## hexagonal ordered Ge₁.₅Si₁.₅N₄ in P6̄, C(Ge) center, sublattice concentration 1/6
DFT-r2SCAN results
a: 7.650 Å
c-axis lattice parameter: 2.947 Å
mean dopant-site bond length (CN = 4): 1.532 Å
atomic volume change ΔΩ/Ω0: -5.102 %

## γ2-Mn5Al8 in R3m, Re substituting for Mn (next to 6 Al and 6 Mn), 1 in 10
r2SCAN+rVV10 results
remark: doubtful: it includes the strain energy of another functional's geometry
ΔE_sub: 0.16 eV

## hexagonal SnInSb in P6₃mc
DFT-HSE06 results
computed band gap Eg: 0.00 eV

## Ta3Si2 in P4/mbm, neutral H interstitial, 30-atom cell, Si-rich
SevenNet-l3i5 (machine-learned potential) results
formation enthalpy: -0.36 eV

## cubic InNbTi₂ in Fm3̄m, Zn(In) center, sublattice concentration 1/8
DFT-r2SCAN results
ΔE_sub: 0.48 eV

## triclinic ZrAg₂Cs₂S₃Se in P1, neutral Oᵢ center, 36-atom supercell, referenced to the pure elements
DFT (LDA) results
remark: doubtful: it includes the strain energy of another functional's geometry
formation enthalpy: -1.52 eV

## trigonal Pt₃HfMg₂ (101̄0) in P3̄m1, 3.9 Å thin film
DFT-PBEsol results
surface formation energy: 1.67 J/m²

## trigonal Bi₂Pd₆Sr₃Sb in P3̄m1
DFT-r2SCAN results
a: 5.986 Å
c-axis lattice parameter: 9.287 Å

## VPd2Cu in Cmmm
BEEF-vdW results
average DOS within approximately ±0.4 eV of the Fermi level: 0.929 states/eV per atom

## orthorhombic HgNaPO₄ in Cmcm, As(O) center (site 2 of 2), sublattice concentration 1/16
DFT-HSE06 results
remark: doubtful: it includes the strain energy of another functional's geometry
ΔE_sub: 5.05 eV

## orthorhombic SnSr₂O₄ in Cmce
HISS results
computed smallest direct gap: 5.795 eV
experiment: optical gap = 4.6 eV (roughly, at an unstated temperature, by optical absorption)

## triclinic GaS₂ in P1̄
rVV10 results
remark: doubtful: it relaxed to a cell whose proportions differ from the given one's by over 8%
formation energy per atom: -0.57 eV per atom

## cubic Al₂FeRu in Fm3̄m, Pb(Al) center, sublattice concentration 1/16
DFT-r2SCAN results
a: 5.945 Å
mean dopant-site bond length (CN = 8): 2.635 Å
atomic volume change ΔΩ/Ω0: 3.809 %

## trigonal AlInScN₃ in P3m1, neutral Sc(In) center (site 1 of 2), 36-atom supercell, referenced to the pure elements
DFT-PBEsol results
formation enthalpy: -3.65 eV

## rhombohedral AlCrIn₂O₆ in R3
DFT-PBEsol results
volume per atom: 10.5 Å³ per atom

## monoclinic SnGe₄C (010) in Cm, 7.6 Å thin film
DFT-HSE06 results
computed band gap Eg: 0.61 eV

## YAlO3 in Pnma, (001) surface, 7.7 Å film
DFT-HSE06 results
surface formation energy: 1.56 J/m²

## Mg8YZn4 in I4/mmm, Li substituting for Mg (14-fold site), 1 in 32
DFT-HSE06 results
average DOS within approximately ±0.4 eV of the Fermi level: 0.295 states/eV per atom

## triclinic AuSe₆Br₂ in P1̄, Te(Br) center, sublattice concentration 1/6
HSE06+D3(BJ) results
remark: doubtful: the average over energy may be far from the value at the Fermi level itself, and can even change the other way
average DOS within approximately ±0.4 eV of the Fermi level: 0.174 states/eV per atom

## orthorhombic CuScCaS₃ in Cmcm
DFT-HSE06 results
computed max. energy gap near EF: 1.918 eV
computed energy gap between occupied and unoccupied states: 1.918 eV

## tetragonal AgLi₃Sr₄Te₄F₄ in I4̄2m
PET-MAD-S 1.6 (machine-learned potential) results
compression modulus: 45 GPa

## orthorhombic TiSe (110) in Pnma, 9.0 Å thin film
PET-OMat-S (machine-learned potential) results
surface formation energy: 1.12 J/m²

## tetragonal Sn₃AlIr₄La₂ in P4̄m2, Ge(Al) center, sublattice concentration 1/4
DFT-r2SCAN results
a: 4.419 Å
c-axis lattice parameter: 10.87 Å
mean dopant-site bond length (CN = 4): 2.574 Å
atomic volume change ΔΩ/Ω0: 0.001 %

## tetragonal UCs₂O₄ in I4/mmm
DFT-PBEsol results
formation energy per atom: -2.66 eV per atom
experiment: formation enthalpy = -461 kcal/mol, or -2.856 eV/atom (298 K)